{"compound": "As2Li8Se3Zn2", "space_group": "R-3m", "method": "hybrid DFT (HSE06)", "theoretical band gap [eV]": 1.6}
{"compound": "Al2Ru2Si", "space_group": "I4mm", "method": "DFT (r2SCAN)", "theoretical band gap [eV]": 0.0}
{"compound": "BaSSbTh", "space_group": "R3m", "method": "r²SCAN+rVV10", "formation energy per atom [eV/atom]": -1.7}
{"compound": "Sr3Ge2Si2Te", "space_group": "I-42m", "method": "r²SCAN+rVV10", "formation energy per atom [eV/atom]": -0.8}
{"compound": "ZnTaSbO6", "space_group": "P42nm", "system": "(100) surface", "method": "DFT (r2SCAN)", "surface energy [J m⁻²]": 1.2}
{"compound": "Al2Co6Ga7Ir2", "space_group": "P-3m1", "method": "DFT-PBEsol", "D_calc [g/cm3]": 9.88, "formation energy ΔEcp relative to the most competing phases [meV atom⁻¹]": 58, "DOS at the Fermi level [per eV per atom]": 0.31}
{"compound": "stannite-type copper zinc tin sulphide", "measured": "Cu2ZnSnS4 (I-4): formation enthalpy -468 kJ/mol, or -0.606 eV per atom (at 298 K, by reaction calorimetry from simple sulphides)", "method": "r²SCANh", "formation energy per atom [eV/atom]": -0.6}
{"compound": "K2CuSbSe4", "space_group": "I-4", "system": "(301) surface", "method": "DFT (r2SCAN)", "remark": "may be polar", "surface energy [J m⁻²]": 0.3}
{"compound": "w-aluminium nitride", "measured": "volume 10.43 Å³/atom (diffraction)", "method": "hybrid DFT (HSE06)", "V/N [Å^3/atom]": 10}
{"compound": "Pt2RbRhSe6", "space_group": "P-31m", "method": "r²SCAN+rVV10", "weighted surface energy γ̄ (Wulff shape) [J m⁻²]": 0.46, "largest {hkl} Wulff area fraction [%]": 50, "Wulff shape flatness": 2.79, "elongation ratio of the Wulff shape": 1, "equilibrium morphology sphericity": 0.77, "E_form (5 nm NP) [eV/atom]": -0.503}
{"compound": "Al3InSe8Zn2", "space_group": "P-4", "method": "r²SCAN+rVV10", "modulus of elasticity in shear [GPa]": 25, "Young's modulus (Y) [GPa]": 64}
{"compound": "CoO4Sc2", "space_group": "Pnma", "method": "r²SCAN+U", "maximum atomic magnetic moment μ_max [μ_B]": 2.61, "μ_0M_s [T]": 0.00, "energy gain of the FM state over the most stable alternative spin configuration [meV per magnetic atom]": -1}
{"compound": "dialuminium titanium pentaoxide (Al2TiO5)", "space_group": "P2/m", "method": "hybrid DFT (HSE06)", "theoretical band gap [eV]": 4.1}
{"compound": "Ge2SeTe", "space_group": "R3m", "measured": "Ge2SeTe (alloy, R3m): bulk modulus 43 GPa (synchrotron powder XRD in a diamond anvil cell)", "method": "r²SCAN+rVV10", "bulk elastic modulus [GPa]": 39}
{"compound": "MgBe2N2", "space_group": "P-3m1", "method": "DFT (r2SCAN)", "bulk elastic modulus [GPa]": 197}
{"compound": "Al2Mg2O5", "space_group": "Pmma", "method": "hybrid DFT (HSE06)", "theoretical band gap [eV]": 6.0}